Simulation summary

LaV2OF5 (P4/mmm) by a study of an altermagnet's splitting in HSE06 (with r2SCAN+U's k-mesh correction) (remark: from a coarse k-mesh) → average altermagnetic spin splitting (HSE06) 0.307 eV
RbSrOsO4 (#129) by DFT (r2SCAN) → net spin moment 0.00 Bohr magnetons per atom
La2PdPtBi2 (P3m1) by hybrid DFT (HSE06) → density ρ 10.58 g cm⁻³, formation energy ΔE_cp relative to the most competing phases 69 meV per atom
NaSi2BO6 (#1) by DD-r2SCANH → E_g^dir − E_g (DD-r2SCANH) 0.05 eV
Fe2O3 (R-3) by r2SCAN+U → maximum on-site magnetic moment 3.99 μ_B, saturation magnetic polarisation J_s 1.09 T, energy gain of the FM state over the most stable alternative spin configuration -162 meV per magnetic atom [lab value: Fe2O3 (α, corundum, R-3c): ordered moment = 5 μB (for Fe, approximate, neutron diffraction); Fe2O3 (γ, inverse spinel, Fd-3m): saturation magnetisation = 0.519 T]
NaTiH4 (#123) by DFT (r2SCAN) → enthalpy of formation -0.27 eV/atom
Cs2SrThO4 (#10) by DFT (r2SCAN) → net spin moment 0.00 Bohr magnetons per atom
TlFeO2 (#122) by hybrid DFT (HSE06) → maximum on-site magnetic moment 3.72 μ_B, saturation magnetic polarisation J_s 0.00 T, energy gain of the FM state over the most stable alternative spin configuration -318 meV per magnetic atom
CrCoPt2 (#123) by DFT (PBE) → net spin moment 0.00 Bohr magnetons per atom
Ir2NbGa (#194) by DFT (PBE) → net spin moment 0.00 Bohr magnetons per atom
LaCuMgSeS2 (#63) by hybrid DFT (HSE06) → calculated band-gap energy 1.92 eV
Ir2TeI4 (Cm) by r2SCAN+D3 → net spin moment 0.00 Bohr magnetons per atom
CaIn2O4 (#227) by r2SCAN+rVV10 → modulus of elasticity in shear 39.5 GPa, Young modulus 108 GPa
K3NaFe2O8 (#164) by r2SCAN+U → net spin moment 0.00 Bohr magnetons per atom
La2AgIn (#225) by DFT (r2SCAN) → cell volume per atom 29.8 Å^3/atom
LiAlSiS4 (#82) by HSEsol → calculated direct band gap 4.14 eV, density ρ 2.24 g cm⁻³, formation energy ΔE_cp relative to the most competing phases 20 meV per atom
HfTiB2Bi2 (#164) by the learned potential PET-MAD, at its own relaxed structure and not DFT's → MLIP-relaxed volume 18.49 Å^3/atom, energy of formation from structural optimisation using only a machine-learning force field -0.583 eV/atom, energy above hull after MLIP-only relaxation 67 meV per atom
Na2Ti2Sb2O (I4/mmm) by DFT (PBE) → cell volume per atom 20.7 Å^3/atom [lab value: volume = 20.40 Å³/atom (diffraction)]
LaIr2GaSn (#129) by DFT (r2SCAN) → bulk modulus 140 GPa
Zr2Pt5In4 (#156), ISPIN = 1 by DFT (r2SCAN) → density ρ 12.71 g cm⁻³, energy of cohesion 5.28 eV/atom, D(E_F) 0.383 per eV per atom
β-Fe2O(PO4) (I41/amd) by hybrid DFT (HSE06) → maximum on-site magnetic moment 3.84 μ_B, saturation magnetic polarisation J_s 0.00 T, energy gain of the FM state over the most stable alternative spin configuration -40 meV per magnetic atom [lab value: Fe2O(PO4) (Pnma): ordered moment = 4.22 μB (for Fe, the larger of two iron sites, at 12.1 K)]
LiCo3O5 (#2) by r2SCAN+U → calculated band-gap energy 0.82 eV
NaRhGeO4 (P21/m) by DFT (r2SCAN) → density ρ 5.15 g cm⁻³, formation energy ΔE_cp relative to the most competing phases -4 meV per atom, energy of cohesion 4.69 eV/atom
TiCuAl (#63) by DFT (PBE) → maximum on-site magnetic moment 0.79 μ_B, saturation magnetic polarisation J_s 0.29 T, absolute DOS spin polarization at E_F 22 %, energy gain of the FM state over the most stable alternative spin configuration 15.3 meV per magnetic atom
Cs3FeO3 (C2/m) by r2SCAN+rVV10 → maximum on-site magnetic moment 3.52 μ_B, saturation magnetic polarisation J_s 0.00 T, energy gain of the FM state over the most stable alternative spin configuration -79 meV per magnetic atom
Gd2NCl2 (P3m1) by r2SCAN+rVV10 → density ρ 6.26 g cm⁻³, energy of cohesion 5.44 eV/atom, D(E_F) 0.144 per eV per atom
Cs2NiFeO4 (#82) by r2SCAN+U → formation energy ΔE_cp relative to the most competing phases 32 meV per atom
Sr2SeI2 (#164) by vdW-DF3-opt2 → enthalpy of formation -1.88 eV/atom
Na5Mn24O48 (#83) by r2SCAN+U → density ρ 4.40 g cm⁻³, formation energy ΔE_cp relative to the most competing phases 10 meV per atom, D(E_F) 0.27 per eV per atom
AgAlSi2P4 (#82) by HSEsol → enthalpy of formation -0.31 eV/atom
Lu2Cd (#194) by DFT (r2SCAN) → bulk modulus 61 GPa
Ni2Ga5 (#166), ISPIN = 1 by DFT (r2SCAN) → calculated band-gap energy 0.00 eV